1. NiAg₂Cu₄ (I4mm), at p = 4 GPa: PBEsol lattice parameter a 2.744 angstrom, unit-cell edge length c 23.08 angstrom, calculated density 10.10 g/cm³, ⟨d_NN⟩ 2.488 angstrom, smallest first-neighbour distance of nickel 2.408 angstrom, longest Ni bond length in the first coordination shell 2.410 angstrom
2. TiF₂Cl₂ (Cmmm), (010) in-plane biaxial strain of +0.5%: r2SCAN+D3(BJ) lattice parameter a 3.905 angstrom, b lattice parameter 14.88 angstrom, unit-cell edge length c 3.901 angstrom, calculated density 2.297 g/cm³, ⟨d_NN⟩ 2.060 angstrom, smallest first-neighbour distance of titanium 1.951 angstrom
3. β-lead dioxide (P4₂/mnm), [110] axis strained uniaxially by +0.8%: PBE lattice parameter a 5.110 angstrom, unit-cell edge length c 3.429 angstrom, calculated density 8.872 g/cm³, ⟨d_NN⟩ 2.205 angstrom, smallest first-neighbour distance of lead 2.203 angstrom, longest Pb bond length in the first coordination shell 2.232 angstrom; vs observed: unstrained PbO2 (P42/mnm): density = 9.4 g/cm³ (298 K); unstrained PbO2 (rutile, P42/mnm): a = 4.95, c = 3.38 Å
4. theta-alumina, (001) in-plane biaxial strain of +3%: PBE lattice parameter a 12.29 angstrom, b lattice parameter 3.029 angstrom, unit-cell edge length c 5.608 angstrom, calculated density 3.351 g/cm³, ⟨d_NN⟩ 1.817 angstrom, smallest first-neighbour distance of oxygen 1.773 angstrom; vs observed: Al2O3 (C2/m): a = 11.854, b = 2.904, c = 5.622 Å (neutron powder diffraction, on the paper's own axes); unstrained Al2O3 (θ, C2/m): density = 3600 kg/m³ (approximate value)
5. MnS (P4/nmm), at 2 GPa: PBEsol lattice parameter a 3.467 angstrom, unit-cell edge length c 5.179 angstrom, calculated density 4.641 g/cm³, ⟨d_NN⟩ 2.217 angstrom; vs observed: MnS (alabandite, Fm-3m) at ambient pressure: density = 4.05 g/cm³ (calculated from X-ray cell)
6. BaPbSr2Hf4O12 (I4/mmm), +1% biaxial strain in the (001) plane: r2SCAN lattice parameter a 5.889 angstrom, unit-cell edge length c 16.42 angstrom, calculated density 8.316 g/cm³, ⟨d_NN⟩ 2.231 angstrom, smallest first-neighbour distance of oxygen 2.036 angstrom, longest O bond length in the first coordination shell 2.082 angstrom
7. FeNi5 (P-3m1), -1.2% uniaxial strain along [0001]: PBE lattice parameter a 2.502 angstrom, unit-cell edge length c 12.11 angstrom, calculated density 8.832 g/cm³, ⟨d_NN⟩ 2.478 angstrom, smallest first-neighbour distance of iron 2.490 angstrom, longest Fe bond length in the first coordination shell 2.502 angstrom
8. TiMo (Cmmm): PBE lattice parameter a 3.174 angstrom, b lattice parameter 4.667 angstrom, unit-cell edge length c 4.304 angstrom, calculated density 7.489 g/cm³, ⟨d_NN⟩ 2.674 angstrom, minimum pair distance r_min around Mo sites 2.674 angstrom
9. MoSeTe (R3m), +1% biaxial strain in the (0001) plane: PBE+D3(BJ) lattice parameter a 3.424 angstrom, unit-cell edge length c 19.54 angstrom, calculated density 7.597 g/cm³, ⟨d_NN⟩ 2.600 angstrom, smallest first-neighbour distance of tellurium 2.709 angstrom, longest Te bond length in the first coordination shell 2.709 angstrom
10. SnGeO₄ (I-4m2): PBE lattice parameter a 3.921 angstrom, unit-cell edge length c 9.817 angstrom, calculated density 5.619 g/cm³, ⟨d_NN⟩ 1.946 angstrom
11. Hf₂CN (R-3m), (0001) in-plane biaxial strain of -1%: PBEsol lattice parameter a 3.190 angstrom, unit-cell edge length c 31.69 angstrom, calculated density 13.67 g/cm³, ⟨d_NN⟩ 2.245 angstrom, smallest first-neighbour distance of carbon 2.238 angstrom, longest C bond length in the first coordination shell 2.290 angstrom
12. ZrTi₂Si₂Ge (Cmmm), [100] axis strained uniaxially by -0.75%: PBE lattice parameter a 3.731 angstrom, b lattice parameter 4.586 angstrom, unit-cell edge length c 11.44 angstrom, calculated density 5.359 g/cm³, ⟨d_NN⟩ 2.623 angstrom, smallest first-neighbour distance of silicon 2.579 angstrom